* CoFeNb2Zr2 in P42_12: MS1 calculated band gap 0.00 eV
* CdNbF6 in Fm-3m: r2SCAN polycrystalline shear modulus in the Voigt-Reuss-Hill approximation 21.68 GPa, E_VRH 59.48 GPa, stiffness matrix element C11 178.5 GPa, stiffness matrix element C12 26.56 GPa, stiffness matrix element C44 5.94 GPa, Poisson's ratio (Voigt–Reuss–Hill average) 0.372
* Al5NiCoTi4 in Pm: HSE06 DOS near E_F (about ±0.4 eV) 0.384 states/eV per atom
* Ni2Si in Pnma, -1% uniaxial strain along [010]: HSE06 average volume per atom 10.7 Å^3/atom [experimental value: unstrained Ni2Si (Pnma): volume 10.92 Å³/atom (diffraction)]
* ordered CdCuP0.5As0.5 in P-6m2, constrained to the Ca2Cu2PAs lattice: HSE06 calculated band gap 0.00 eV
* C8H9NOSe in P-1, at a pressure of 1.5 GPa: LDA calculated direct band gap 2.853 eV
* MoZrTi2Te8 in P2/m: HSEsol magnetic moment per atom 0.21 Bohr magnetons per atom
* ZnS in P6_3mc, uniaxial ε_[1-100] = +2.25%, ε_⊥ = 0: HSE06 calculated band gap 3.25 eV [experimental value: unstrained ZnS (zinc-blende, F-43m): band gap 3.67 eV (298 K, direct, optical absorption)]